## Al<sub>4</sub>PtGe in P4/mmm
HSE06 results
theoretical energy band gap: 0.00 eV

## ZnAlNSe in R3m
HSE06 results
cell volume per atom: 15.6 Å³/atom

## NpBr<sub>3</sub> in P6<sub>3</sub>/m
PBEsol results
cell volume per atom: 28.6 Å³/atom
measured: volume = 29.73 Å³/atom (diffraction)

## GaTlLi<sub>2</sub>Se<sub>4</sub> in Fmm2
r2SCAN results
remark: doubtful: it includes the strain energy of another functional's geometry
total-energy difference E − E(ordered I-4): 8.255 meV atom⁻¹

## AgAlS2 in R-3m
WC results
directionally averaged hole effective mass (harmonic mean): 0.654 m_e

## Be<sub>2</sub>Si<sub>2</sub>P<sub>3</sub>Bi in C2
PBEsol results
polycrystalline shear modulus in the Voigt-Reuss-Hill approximation: 57.11 GPa
Hill Young's modulus E<sub>H</sub>: 139.4 GPa
Poisson's ratio (Hill): 0.220
aggregate compressional wave velocity V<sub>P</sub>: 6.167 km s⁻¹
transverse wave speed c<sub>T</sub> in a polycrystalline solid: 3.694 km s⁻¹

## FeHg2Al3Ga3 in P-62m
MS-B86bl results
theoretical energy band gap: 0.00 eV

## SnS in P2<sub>1</sub>/m, (010)-plane biaxial strain: -1.5%
HSE06 results
a: 4.273 Å
length of lattice vector b: 4.044 Å
cell parameter along the c axis: 5.908 Å
theoretical density: 5.152 g/cc
average nearest-neighbour interatomic distance: 2.619 Å
min. S–1NN distance: 2.619 Å
measured: unstrained SnS (herzenbergite, Pnma): density = 5.2 g/cm³ (from X-ray cell)

## Zn<sub>2</sub>Ir<sub>4</sub>TiHf in I-4m2, (001)-plane biaxial strain: +1.6%
PBEsol results
cell volume per atom: 14.6 Å³/atom

## Y<sub>4</sub>Ba<sub>3</sub>O<sub>9</sub> in R3, (10-10)-plane biaxial strain: +2%
PBEsol results
remark: doubtful
directionally averaged hole effective mass (harmonic mean): 1.421 m_e

## NiInLi<sub>2</sub>F<sub>8</sub> in Cmmm, pressure: 3 GPa
HSE06 results
theoretical energy band gap: 3.33 eV

## LiSb<sub>3</sub>O<sub>8</sub> in C2/m
PBEsol results
remark: doubtful
directionally averaged hole effective mass (harmonic mean): 1.643 m_e

## Sc4In2GaN7 in I4mm
r2SCAN results
E<sub>form</sub>: -1.23 eV per atom

## Al<sub>5</sub>GaInSb<sub>7</sub> in R3m
PBEsol+D3(BJ) results
theoretical minimum direct energy gap: 0.347 eV

## C<sub>8</sub>H<sub>10</sub>N<sub>2</sub>O<sub>6</sub> in P1, pressure: 4.5 GPa
HSE06+D3 results
remark: doubtful
electron effective mass: 3.19 m_e

## InCoMn<sub>2</sub>N in P4/mmm
PBEsol results
average DOS within approximately ±0.2 eV of the Fermi level: 0.917 states/eV per atom
electron spin polarization in an energy window around E<sub>F</sub>: -18.45 %
highest spin magnetic moment among all atomic sites: 1.581 Bohr magnetons

## TaSrAsO<sub>6</sub> in P312
MACE-MPA-0 (machine-learned potential) results
polycrystalline shear modulus in the Voigt-Reuss-Hill approximation: 45.09 GPa
Hill Young's modulus E<sub>H</sub>: 116.6 GPa
C<sub>11</sub>: 223.8 GPa
C<sub>12</sub>: 104.6 GPa
C<sub>13</sub>: 41.06 GPa
C<sub>33</sub>: 108.0 GPa

## beta-MoSi<sub>2</sub> in P6<sub>2</sub>22, uniaxial strain ∥ [0001]: -3%
HSE06 results
a: 4.609 Å
cell parameter along the c axis: 6.352 Å
theoretical density: 6.485 g/cc
average nearest-neighbour interatomic distance: 2.493 Å
min. Mo–1NN distance: 2.508 Å
longest Mo–X distance (X = first-shell neighbor): 2.688 Å
measured: unstrained MoSi2 (CrSi2 type (C40), high-temperature, P6222): a = 4.642 Å; unstrained MoSi2 (β, CrSi2 type, P6222): density = 6.32 g/cm³

## Zn<sub>4</sub>HgCdTe<sub>6</sub> in P3m1
Stillinger-Weber (force field) results
remark: without LO-TO splitting
maximum zone-center phonon frequency (no LO-TO splitting): 273 cm⁻¹

## LiNa2AgO2 in I4/mmm
MACE-MPA-0 (machine-learned potential) results
C<sub>44</sub>: 16.34 GPa
Poisson's ratio (Hill): 0.228
aggregate compressional wave velocity V<sub>P</sub>: 4.695 km s⁻¹
transverse wave speed c<sub>T</sub> in a polycrystalline solid: 2.788 km s⁻¹
Debye temperature derived from elastic moduli: 367.8 K

## FePt2Ga in I4/mmm
PET-OMat-S (machine-learned potential) results
incompressibility: 154 GPa

## B<sub>6</sub>NP<sub>4</sub>As in P3m1
r2SCAN results
a: 3.141 Å
cell parameter along the c axis: 15.56 Å
theoretical density: 3.468 g/cc
average nearest-neighbour interatomic distance: 1.881 Å

## EuPtGe3 in I4mm
PBEsol results
a: 4.439 Å
cell parameter along the c axis: 9.951 Å
theoretical density: 9.571 g/cc
average nearest-neighbour interatomic distance: 2.610 Å
min. Eu–1NN distance: 3.257 Å
longest Eu–X distance (X = first-shell neighbor): 3.480 Å
measured: a = 4.463, c = 10.062 Å (293 K, Guinier powder XRD)

## P in Pa-3, pressure: 1.5 GPa
r2SCAN+D3(BJ) results
remark: doubtful
average DOS within approximately ±0.4 eV of the Fermi level: 0.328 states/eV per atom